Simulation summary

When Ca₄SbBr₅ (C2/m) is calculated with DFT-r2SCAN, the volume is 33.6 Å³ per atom.

When Cs₂TeCl₂Br₄ (I4/mmm) is calculated with DFT-HSE06, the theoretical band gap is 2.92 eV.

We ran AM05 on rock-salt CdTe (Fm-3m) (+1.5% biaxial strain in the (110) plane, other dimensions held) and found that its density of states within about 0.2 eV of the Fermi level is 0.496 states/eV per atom, its mean Fermi velocity is 5.697 10⁵ m/s, its energy relative to the unstrained cell is 4.261 meV/atom and its mean in-plane stress, positive in tension is 1.643 GPa.

We ran PET-OMat-S (machine-learned potential) on Ti₃Mo₄ (I4/mmm) (pressure: 10 GPa) and found that its volume is 15.2 Å³ per atom.

We ran DFT-PBEsol on NaUO3 (Pm-3m) and found that its shear modulus (Hill average) is 61.85 GPa, its Young's modulus (Hill average) is 162.1 GPa, its elastic constant C11 is 300.0 GPa, its elastic constant C12 is 63.66 GPa, its elastic constant C44 is 38.87 GPa and its largest spin moment on one atom is 0.826 μB. Experiment gives NaUO3 (Pnma) an ordered moment of 0.2 μB (for U, roughly, at a low temperature, by neutron diffraction, on a powder).

We ran DFT-PBEsol on CaMgCo₄ (F4̄3m) (uniaxially strained by +1.5% along [001]) and found that its energy relative to the unstrained cell is 0.918 meV/atom and its uniaxial stress, positive in tension is 1.462 GPa.

When MnFe₂MgN (P4/mmm) (biaxial ε∥ = +2%, (001) plane) is calculated with DFT (LDA), the volume is 10.5 Å³ per atom.

When Mg₃Cd₂ZnS₆ (P4̄m2) is calculated with DFT-r2SCAN, the volume is 23.0 Å³ per atom.

We ran PET-OMAD-S (machine-learned potential) on Sn₃Cd₃STe₅ (Cm) (remark: without LO-TO splitting) and found that its highest zone-center phonon frequency is 186 cm⁻¹.

When Ga₃As₂Sb (P31m) is calculated with DFT-r2SCAN, the formation energy is -0.34 eV per atom.

When Hf2Zr4CoSn2 (Amm2) is calculated with HISS, the theoretical band gap is 0.00 eV.

We ran CHGNet 0.3.0+D3(BJ) (machine-learned potential) on CdGa₄As₄Se (R3m) (uniaxially strained by +1% along [112̄0]) and found that its volume is 23.6 Å³ per atom.

We ran PET-OMat-S (machine-learned potential) on Ta8NiC4S8 (R-3m) (-0.5% biaxial strain in the (0001) plane) and found that its energy relative to the unstrained cell is 0.743 meV/atom and its mean in-plane stress, positive in tension is -1.577 GPa.

We ran PET-MAD-S 1.6 (machine-learned potential) on AgBi2S3F (P21/m) and found that its formation energy is -0.77 eV per atom.

We ran DFT-r2SCAN on Nb₃VAs₄Te₄ (C2) (pressure: 8 GPa) and found that its lattice constant a is 6.345 Å, its lattice constant b is 12.62 Å, its lattice constant c is 6.348 Å, its density is 8.050 g/cm³, its mean distance to the nearest neighbour is 2.691 Å and its shortest distance from V to its first shell of neighbours is 2.689 Å.

We ran SevenNet-l3i5 (machine-learned potential) on Ir₃Ag₂Cu₂ (I4mm) and found that its shear modulus (Hill average) is 60.25 GPa, its Young's modulus (Hill average) is 162.2 GPa, its elastic constant C11 is 331.4 GPa, its elastic constant C12 is 97.03 GPa, its elastic constant C13 is 137.4 GPa and its elastic constant C33 is 203.1 GPa.

We ran HSE06+D3 on ytterbium oxychloride (YbOCl) (R3̄m) (-3% strain along [112̄0], no Poisson relaxation) (remark: 4f levels left out) and found that its theoretical smallest direct gap is 6.534 eV, its energy relative to the unstrained cell is 8.177 meV/atom and its uniaxial stress, positive in tension is -4.753 GPa.

When In₄B₂As₅Sb (P3m1) is calculated with DFT-PBEsol (remark: without LO-TO splitting), the highest zone-center phonon frequency is 620 cm⁻¹.

We ran DFT-r2SCAN on Zn₂Cd₃Se₃Te₂ (R3m) and found that its mean electron effective mass is 0.10 electron masses.

We ran PBEsol+DMFT on La₃Pd₂O₇ (I4/mmm) and found that its theoretical band gap is 0.00 eV.

We ran DFT-r2SCAN on PbHfSe3 (Amm2) and found that its volume is 28.9 Å³ per atom.

When MoAl₂ (I4/mmm) is calculated with DFT-PBEsol (remark: doubtful: the cell is unstable against strain in DFT), the elastic constant C11 is 117.7 GPa, the elastic constant C12 is 209.9 GPa, the elastic constant C13 is 114.5 GPa, the elastic constant C33 is 215.2 GPa and the elastic constant C44 is 83.05 GPa.

We ran LDA+U on Sr₂CrTaO₆ (P4/mbm) (remark: not the ground state; doubtful: it includes the strain energy of another functional's geometry) and found that its energy relative to the I4/m order is 35.32 meV/atom.

When Tl₃ErV₂O₈ (P3̄m1) is calculated with PBEsol0, the theoretical band gap is 4.65 eV.